- rock-salt CdS: r2SCAN+D3(BJ) energy relative to wurtzite 47.59 meV atom⁻¹
- orthorhombic Ag3Sn, +0.8% uniaxial strain parallel to [001]: PBE atomic volume 19.5 Å³/atom [experiment: unstrained Ag3Sn (Pmmn): volume = 18.49 Å³/atom (diffraction)]
- Rb2Zn3GeAs4 [C222], (001) in-plane biaxial strain of +2%, no out-of-plane cell relaxation: PBEsol (remark: doubtful) DOS near E_F (about ±0.2 eV) 0.129 states/eV per atom
- SrSnO3 [Pm-3m], P = 20 GPa: rev-vdW-DF2 m_e* 0.24 m_e
- Cu3NbSe2S2 [Cmm2]: LDA reciprocal of the direction-averaged inverse hole effective mass 0.635 m_e
- Cr2AlAs [P21], +1.5% biaxial strain in the (100) plane: PBEsol atomic volume 13.3 Å³/atom
- B6N5P [P-6m2], P = 2 GPa: r2SCAN+D3(BJ) volumetric change -4.934 %
- Zr5SiSn3 [P63/mcm]: PBEsol computed band gap E_g 0.00 eV
- RuCo2Si6 [P-3m1]: SevenNet-l3i5 (machine-learned potential) lowest ω_opt(Γ) (< 0 if imaginary) 99.58 cm^-1
- ZrNbCN [P4mm], +3% uniaxial strain parallel to [001]: PBE (remark: doubtful) strain energy per atom 15.54 meV atom⁻¹
- PdAuAgBi [R-3m], P = 5 GPa: r2SCAN atomic volume 18.5 Å³/atom
- AlNbO4 [P-4m2], P = 10 GPa: PBEsol volumetric change -4.558 %
- Sr4PdPb [Pmn21], -3.6% uniaxial strain parallel to [010]: PET-MAD-S 1.6 (machine-learned potential) atomic volume 35.4 Å³/atom
- CuAlTi2O6 [R3], (0001)-plane biaxial strain: -2.25%: r2SCAN+D3(BJ)-ATM (remark: doubtful) m_e* 2.93 m_e
- alpha-cristobalite SiO2: r2SCAN+SOC elastic stiffness constant C33 46.82 GPa, elastic stiffness constant C44 75.36 GPa [experiment: C33 = 42.4 GPa (single crystal, Brillouin scattering), C44 = 67.2 GPa (single crystal, Brillouin scattering)]
- WMoN2 [P-3m1], +1% uniaxial strain along [0001]: PBEsol DOS near E_F (about ±0.2 eV) 0.447 states/eV per atom, mean magnitude of the group velocity on the Fermi surface 7.297 10⁵ m/s, strain energy per atom 2.015 meV atom⁻¹, uniaxial stress σ (positive in tension) 6.607 GPa
- Mn3AgZn2 [Cmmm]: MACE-MPA-0 (machine-learned potential) polycrystalline shear modulus in the Voigt-Reuss-Hill approximation 47.31 GPa, E_VRH 121.9 GPa, ν_H 0.289, longitudinal sound velocity v_l (polycrystalline) 4.587 km/s, shear sound speed (polycrystalline) 2.500 km/s, Debye temperature from elastic constants 338.5 K
- lonsdaleite (C) [P63/mmc], +1.6% biaxial strain in the (0001) plane: revPBE+D3(BJ) computed band gap E_g 4.05 eV [experiment: C (diamond, Fd-3m): band gap = 5.45 eV (undoped)]
- Ba3Zr2SnO9 [Cmmm], P = 10 GPa: r2SCAN computed lowest direct bandgap 4.549 eV
- CsCl-type HfCo: PBEsol (remark: not the ground state) calculated density 13.09 g/cm³, mean nearest-neighbour (NN) spacing 2.695 angstrom, length of lattice vector a 3.111 angstrom, average of the 8 shortest interatomic distances from the Co site 2.695 angstrom [experiment: a = 3.164 Å (CsCl type)]
- ZnSiN2 [P3m1]: rSCAN atomic volume 10.4 Å³/atom
- TlInClBr [P4mm], +2% strain along the [001] axis, no transverse cell relaxation: LDA m_e* 0.16 m_e
- CoPd2Ni [Cm]: PBEsol DOS near E_F (about ±0.2 eV) 1.229 states/eV per atom, mean magnitude of the group velocity on the Fermi surface 2.527 10⁵ m/s, DOS spin polarization near E_F -76.12 %, largest atomic spin magnetic moment 1.986 μ_B
- phenacite-type Ge3N4: LDA computed band gap E_g 1.84 eV